First-principles data

DFT (r2SCAN) predicts that MoZrS4 (Cmmm, no. 65) has a lattice constant a of 8.496 Å, a lattice constant b of 8.583 Å, a lattice constant c of 3.456 Å, a density of 4.157 g/cm³ and a mean distance to the nearest neighbour of 2.431 Å.
DFT-PBEsol gives TiPtSi4 (R-3m, no. 166) a density of 6.248 g/cm³, a mean distance to the nearest neighbour of 2.483 Å, a lattice constant a of 3.725 Å, a lattice constant c of 23.58 Å and a mean distance from the Pt site to its 8 nearest neighbours of 2.506 Å.
DFT-PBEsol gives Hf3TiS8 (I-42m, no. 121) a density of 5.962 g/cm³, a mean distance to the nearest neighbour of 2.419 Å, a lattice constant a of 6.083 Å, a lattice constant c of 12.64 Å and a mean distance from the Ti site to its 8 nearest neighbours of 2.787 Å.
MACE-MPA-0 (machine-learned potential) gives Pb2ZrSnO6 (Fm-3m, no. 225) (remark: without LO-TO splitting) a highest zone-center phonon frequency of 757 cm⁻¹.
DFT (LDA) gives calcite-type scandium orthoborate a volume of 10 Å³ per atom. Measurements on it find a volume of 9.93 Å³/atom (diffraction).
DFT-PBEsol gives GeTeO4 (Cmmm, no. 65) a density of 6.136 g/cm³, a mean distance to the nearest neighbour of 1.959 Å, a lattice constant a of 6.761 Å, a lattice constant b of 6.812 Å, a lattice constant c of 3.105 Å and a mean distance from the Ge site to its 6 nearest neighbours of 1.941 Å.
rev-vdW-DF2 gives SbB3N4 (P-6m2, no. 187) a volume of 11 Å³ per atom.
DFT-PBE predicts that ZrTi2Cr2N5 (R3m, no. 160) (uniaxial [0001] strain of +3%) has a spin polarisation near the Fermi level of -22.10 % and a uniaxial stress, positive in tension of 9.043 GPa.
DFT-PBEsol predicts that MnRhGe (P-62m, no. 189) (under uniaxial strain of -3% in the [1-100] direction, other dimensions fixed) has a density of states within about 0.2 eV of the Fermi level of 0.565 states/eV per atom, a spin polarisation near the Fermi level of -37.05 %, a largest spin moment on one atom of 3.419 μB and a uniaxial stress, positive in tension of -8.060 GPa.
DFT (r2SCAN) gives WMoN2 (Imm2) (-2% uniaxial strain along [100]) a volume of 10 Å³ per atom.
rVV10 gives Al2AsSb (P-4m2, no. 115) (uniaxial [100] strain of -2%) a hole mass (harmonic mean over directions) of 0.183 m_e.
DFT-PBE gives potassium tantalum oxide (Pm-3m, no. 221) (under uniaxial strain of -4.5% in the [111] direction, other dimensions fixed) a calculated smallest direct gap of 2.585 eV. Measurements on unstrained KTaO3 (Pm-3m) find a smallest direct gap of 4.15 eV (295 K, spectroscopic ellipsometry).
DFT-PBEsol gives TiPtSi (F-43m, no. 216) (in the TiNiSi lattice) a Poisson's ratio (Hill average) of 0.386, a longitudinal speed of sound in a polycrystal of 6.649 km/s, a transverse speed of sound in a polycrystal of 2.868 km/s and an elastic Debye temperature of 400.3 K.
r²SCAN+D3(BJ) gives zinc silicon nitride (P-6m2, no. 187) a volume of 10 Å³ per atom.
DFT-PBE predicts that Pb4SnSe5 (I4/mmm) has a lowest optical phonon at the zone centre (negative if imaginary) of -45.02 cm⁻¹.
DFT-PBEsol gives ZrSi2O6 (C222, no. 21) ((100) plane strained biaxially by -4.5%) a longest distance from Si to its first shell of neighbours of 1.617 Å and a strain normal to the (100) plane of 4.339 %.
PBE+D3(BJ) predicts that InGaPAs (Pmm2, no. 25) ((100) plane strained biaxially by -0.5%) has a volume of 24 Å³ per atom.
HSE06@PBE predicts that InAlN2 (Cm) (+1.6% biaxial strain in the (001) plane, other dimensions held) has a calculated band gap of 2.1 eV. As measured, Al0.5In0.5N (alloy, wurtzite, P63mc) has an optical gap of 2.56 eV (film, sputtered on sapphire, degenerate n-type 10^20-10^21 cm-3, Burstein-Moss shifted).
DFT-PBE gives lead zirconate titanate 50/50 (Pmm2, no. 25) ((010) plane strained biaxially by -2.4%) a lattice constant a of 3.932 Å, a lattice constant b of 8.112 Å, a lattice constant c of 4.357 Å, a density of 7.761 g/cm³, a mean distance to the nearest neighbour of 2.044 Å and a shortest distance from Ti to its first shell of neighbours of 1.761 Å.
DFT-PBE predicts that CaFeGa4 (Pmma, no. 51) has a lattice constant a of 7.702 Å, a lattice constant b of 3.990 Å and a lattice constant c of 6.973 Å.
hybrid DFT (HSE06) gives Si2C3 (I-4m2, no. 119) (under uniaxial strain of +2.4% in the [001] direction, other dimensions fixed) a calculated smallest direct gap of 2.656 eV.
DFT-PBEsol predicts that CdHgS2 (P3m1) (-0.75% biaxial strain in the (0001) plane) has a lattice constant a of 4.119 Å, a lattice constant c of 6.798 Å, a density of 6.270 g/cm³, a mean distance to the nearest neighbour of 2.528 Å, a shortest distance from Hg to its first shell of neighbours of 2.538 Å and a longest distance from Hg to its first shell of neighbours of 2.543 Å.
DFT-PBE predicts that defect chalcopyrite cadmium gallium telluride (I-4, no. 82) has a volume of 34 Å³ per atom. When it is measured, the volume is 31.32 Å³/atom (diffraction).
DFT-PBEsol gives cubic BaSnO3 (Pm-3m) (+1.5% uniaxial strain along [110]) a lowest optical phonon at the zone centre (negative if imaginary) of 116.3 cm⁻¹.
r²SCAN+rVV10 predicts that lutetium nickel borocarbide (I4/mmm, no. 139) has a density of states within about 0.2 eV of the Fermi level of 0.479 states/eV per atom.
HSE06@PBE gives Na2Be2O3 (P2_1/c, no. 14) (shear strain of +3.38% between the [001] and [010] directions) a calculated smallest direct gap of 6.179 eV.
DFT-PBEsol gives SiGe (I-4m2, no. 119) an elastic Debye temperature of 447.3 K.
PBE+D3(BJ) predicts that wurtzite ZnSe (P63mc) has a volume of 23 Å³ per atom. In experiments on ZnSe (P63mc), the volume is 22.39 Å³/atom (diffraction).
DFT-PBE gives LaY2ScO6 (R3, no. 146) (under uniaxial strain of +2% in the [11-20] direction, other dimensions fixed) a mean distance to the nearest neighbour of 2.205 Å, a shortest distance from O to its first shell of neighbours of 2.120 Å and a longest distance from O to its first shell of neighbours of 2.641 Å.
DFT-PBEsol gives In2TeS (P4/mmm, no. 123) a formation energy of -0.3 eV per atom.
DFT-PBEsol predicts that Ba2Zr2N3F3 (P4mm, no. 99) ((001) plane strained biaxially by -1.5%) (remark: doubtful: the k-mesh, or the interpolation on it, may be too coarse) has a density of states within about 0.2 eV of the Fermi level of 0.138 states/eV per atom.
GW (G₀W₀@PBE) predicts that zinc-blende aluminium nitride has a calculated band gap of 4.6 eV. Experimentally, AlN (F-43m) has a band gap of 5.34 eV (zinc blende, indirect).